Computed values

Within PET-OMat-S (machine-learned potential), Ru4Pb3Si (space group R3) is found to have a shear modulus (VRH average) of 30.62 GPa, a Young's modulus (Voigt–Reuss–Hill average) of 84.24 GPa, an elastic stiffness constant C11 of 174.4 GPa, an elastic stiffness constant C12 of 101.1 GPa, an elastic stiffness constant C13 of 68.19 GPa and an elastic stiffness constant C33 of 193.0 GPa.

Within PET-OMat-S (machine-learned potential), Cd₃Zn₃S₅Te (space group P3m1) is found to have a shear modulus (VRH average) of 18.52 GPa, a Young's modulus (Voigt–Reuss–Hill average) of 49.82 GPa, an elastic stiffness constant C11 of 77.08 GPa, an elastic stiffness constant C12 of 40.95 GPa, an elastic stiffness constant C13 of 35.73 GPa and an elastic stiffness constant C33 of 105.5 GPa.

hafnium vanadium nitride (HfV₃N₄) (space group Pm-3m) was studied in PET-OMAD-S (machine-learned potential), where its shear modulus (VRH average) equals 163.5 GPa, its Young's modulus (Voigt–Reuss–Hill average) equals 420.6 GPa, its elastic stiffness constant C11 equals 645.6 GPa, its elastic stiffness constant C12 equals 169.4 GPa and its elastic stiffness constant C44 equals 126.6 GPa.

Within optB86b-vdW, diamond cubic Si (space group Fd-3m) is found to have a shear modulus (VRH average) of 61.99 GPa, a Young's modulus (Voigt–Reuss–Hill average) of 151.6 GPa, an elastic stiffness constant C11 of 154.0 GPa, an elastic stiffness constant C12 of 59.65 GPa and an elastic stiffness constant C44 of 74.45 GPa. As measured, Si (Fd-3m) has a shear modulus of 66.5 GPa, a Young's modulus of 170 GPa (single crystal, LSI chip), a C11 of 165.7 GPa (diamond cubic, single crystal, 300 K, picosecond acoustics phonon imaging), a C12 of 63.94 GPa (single crystal, 300 K) and a C44 of 79 GPa (A4 (diamond), single crystal).

Within SevenNet-l3i5 (machine-learned potential), InB3N4 (space group P3m1) is found to have a shear modulus (VRH average) of 121.5 GPa, a Young's modulus (Voigt–Reuss–Hill average) of 310.0 GPa, an elastic stiffness constant C11 of 399.9 GPa, an elastic stiffness constant C12 of 107.6 GPa, an elastic stiffness constant C13 of 115.2 GPa and an elastic stiffness constant C33 of 647.3 GPa.

Within PBEsol, rock-salt InN (space group Fm-3m) is found to have a shear modulus (VRH average) of 104.8 GPa, a Young's modulus (Voigt–Reuss–Hill average) of 263.2 GPa, an elastic stiffness constant C11 of 286.8 GPa, an elastic stiffness constant C12 of 126.0 GPa, an elastic stiffness constant C44 of 125.1 GPa and a DOS within ~0.2 eV of EF of 0.009 states/eV per atom.

tantalum zirconium titanium silicide (TaZrTi₂Si₄) (space group Pm) was studied in MACE-MPA-0 (machine-learned potential), where its shear modulus (VRH average) equals 92.53 GPa, its Young's modulus (Voigt–Reuss–Hill average) equals 231.5 GPa, its ν_VRH equals 0.251, its longitudinal wave velocity of the polycrystalline aggregate equals 6.615 km/s, its polycrystalline shear wave velocity equals 3.813 km/s and its elastic Debye temperature θD equals 503.8 K.

ordered HgS₀.₂₅Se₀.₂₅Te₀.₅ (space group P2/m) was studied in MACE-MPA-0 (machine-learned potential), where its shear modulus (VRH average) equals 13.31 GPa and its Young's modulus (Voigt–Reuss–Hill average) equals 36.77 GPa.